According to r²SCAN, TlAgHfTe₃ in P2₁/m, no. 11 has a cell volume per atom of 30.6 Å^3/atom.
At the r2SCAN+rVV10 level, Te₃O₈ in C2, no. 5 shows a cell volume per atom of 13.1 Å^3/atom.
At the r2SCAN+U level, gamma-LiFeO₂ in I4₁/amd, no. 141 shows a cell volume per atom of 8.9 Å^3/atom.
At the r²SCAN level, KTaP₂O₆(P₂O₇) in P2₁2₁2₁, no. 19 shows a cell volume per atom of 14.1 Å^3/atom.
According to r²SCAN, Ho₂RuGa in P4/mmm, no. 123 has a cell volume per atom of 20.7 Å^3/atom.
At the r2SCAN+D4 level, ZnCN2 in C2/c shows a cell volume per atom of 12.5 Å^3/atom. As measured, ZnCN2 (I-42d) has a volume of 13.16 Å³/atom (293 K, diffraction).
According to r2SCAN+rVV10, SrBiSb in P21/m has a cell volume per atom of 32.7 Å^3/atom.
According to r²SCAN, Rb₂WMo₂O₁₀ in P2₁2₁2₁, no. 19 has a cell volume per atom of 15.9 Å^3/atom.
At the HSE level, Ta₂Pt₂GaAl in R3m, no. 160 shows a cell volume per atom of 18.1 Å^3/atom.
According to r²SCAN, Be₄WO₇ in F4̄3m, no. 216 has a cell volume per atom of 9.1 Å^3/atom.
According to r2SCAN+rVV10, GeNb₃S₆ in P6₃/mcm, no. 193 has a cell volume per atom of 19.5 Å^3/atom. In the lab, it shows a volume of 19.47 Å³/atom (diffraction).
At the r2SCAN+rVV10 level, PbGeClF₃ in P3m1, no. 156 shows a cell volume per atom of 18.7 Å^3/atom.
At the r2SCAN+D4 level, Li₆NCl₃ in R3̄, no. 148 shows a cell volume per atom of 15.4 Å^3/atom.
According to r²SCAN, WSi₂N₄ in R3m, no. 160 has a cell volume per atom of 10.6 Å^3/atom.
At the GGA-PBEsol level, Zr₇Zn in P6̄m2, no. 187 shows a cell volume per atom of 21.3 Å^3/atom.
According to r²SCAN, Nb2Pt3Sn3 in Imm2 has a cell volume per atom of 22.6 Å^3/atom.
At the r²SCAN level, alpha-GeS shows a cell volume per atom of 22.1 Å^3/atom. When it is measured, the volume is 20.48 Å³/atom (diffraction).
At the r²SCAN level, MgTi₃N₄ in R3̄m, no. 166 shows a cell volume per atom of 9.7 Å^3/atom.
According to r²SCAN, RbC₈ in P6/mmm, no. 191 has a cell volume per atom of 13.5 Å^3/atom.
At the r²SCAN level, Sr4As2O in I4/mmm shows a cell volume per atom of 27.5 Å^3/atom.
According to r2SCAN+rVV10, Pb(IO₃)₂ in Pbcn, no. 60 has a cell volume per atom of 15.4 Å^3/atom.
At the r²SCAN level, Ra₃Hg₂ in P4/mbm, no. 127 shows a cell volume per atom of 45.8 Å^3/atom.
At the r2SCAN+rVV10 level, Sc₃S₄ in Pm3̄m, no. 221 shows a cell volume per atom of 19.4 Å^3/atom.
According to HSE, KLiTiO₃ in C2/c, no. 15 has a cell volume per atom of 12.6 Å^3/atom.